Computed values

Crystal, Symmetry, Case, Method, Remark, Result, measured
ferroelectric LiTaO3(11-20) slab, -, 7.7 Å film, RPBE, -, ionization energy 6.86 eV, -
PtAuSn8(010) slab, C222, 5.9 Å film, DFT-PBE, -, surface energy 0.25 J/m2, -
HfTiO4, C2/m, "(001) surface, 14.5 Å film", DFT-PBE, -, electron affinity 3.91 eV, -
GeSi2C2Sn(010) slab, Cm, 6.9 Å film, DFT-PBEsol, -, ionization energy 4.81 eV, -
NaCl-type LaSe, -, "neutral lanthanum vacancy (V_{La}), 32-atom cell, La-rich", DFT-PBE, -, formation energy 1.88 eV, -
calcite-type MnCO3, -, -, DFT-r2SCAN, -, largest spin moment on one atom 4.259 μB, "ordered moment = 5 μB (calcite, for Mn)"
Nb2Cr2CN(110) slab, P4mm, 4.3 Å film, DFT (LDA), doubtful, work function 4.33 eV, -
Sb4Se3Te3, C2/m, -, PET-MAD-S 1.6+D3(BJ) (machine-learned potential), -, volume 30.4 Å³/atom, -
FeCoNi, Imm2, "neutral boron interstitial defect (B_{i}), 27-atom cell", DFT (LDA), -, largest spin moment on one atom 2.138 μB, -
Hf4Se3STe4, -, two-dimensional structure, DFT-PBEsol, doubtful: it includes the strain energy of another functional's geometry, energy of mixing from HfSeTe and HfSTe as such sheets -0.719 meV/atom, -
2H-MoS2, -, "neutral sulfur vacancy (V_{S}), under +1% of biaxial strain in the (0001) plane, 24-atom cell", DFT-HSE06, -, calculated widest gap near the Fermi level 0.570 eV; calculated gap between filled and empty levels 0.570 eV, -
Pd4TeSe7, P3m1, -, PET-OMAD-S (machine-learned potential), -, bulk modulus 71 GPa, -
CoFe, -, "film, in (110) orientation,, about 10 Å thick", DFT-r2SCAN, -, work function 4.90 eV, -
GeO2, -, "film, in (001) orientation,, about 9 Å thick, with Se for the outermost O", optB88-vdW, -, ionization energy 6.45 eV, -
RuCoSi2, P2_1, -, DFT-PBE, -, shortest distance between two atoms 2.324 Å, -
ScGaAl2N4, P3m1, "Mg substituting for Al (site 1 of 2), 1 in 8", DFT-PBEsol, -, substitution energy 3.02 eV, -
Si4C3Ge(010) slab, Cm, 4.8 Å film, DFT-r2SCAN, doubtful: it includes the strain energy of another functional's geometry, surface energy 1.49 J/m2, -
Ga3Al2Sb5, -, "(11-20) film, about 9 Å thick ({110} on the underlying cubic axes), with P for the outermost Sb", DFT-PBE, -, mean distance to the nearest neighbour 2.480 Å; height between the outermost atoms 6.364 Å; distance from a replaced site to the nearest atom of the rest of the film 2.362 Å, -
cubic CdTe(110) slab, -, 11.7 Å film, PBE+D3(BJ), doubtful: it includes the strain energy of another functional's geometry, surface energy 0.37 J/m2, -
MnS, R-3m, "antimony-for-sulfur substitution (Sb_{S}), 1 in 14", DFT-PBE, -, calculated widest gap near the Fermi level 0.391 eV; calculated gap between filled and empty levels 0.000 eV, -
Ba2TiRuO6, P4/mmm, "H substituting for O (next to 1 Ru and 1 Ti), 16.7% H", vdW-DF-cx, -, density of states within about 0.4 eV of the Fermi level 0.293 states/eV per atom; spin polarisation near the Fermi level -6.76 %; net spin moment of the cell 0.347 μB; largest spin moment on one atom 0.232 μB, -
Co2NiSn2S2, C2/m, -, PET-OMat-S (machine-learned potential), -, transverse speed of sound in a polycrystal 2.554 km/s; elastic Debye temperature 336.3 K, -
Bi4SeS3I4, Pm, -, DFT-r2SCAN, -, volume 33.4 Å³/atom, -
cuprite (Cu2O), -, -, MACE-MPA-0 (machine-learned potential), -, volume 13.2 Å³/atom, volume = 12.96 Å³/atom (diffraction)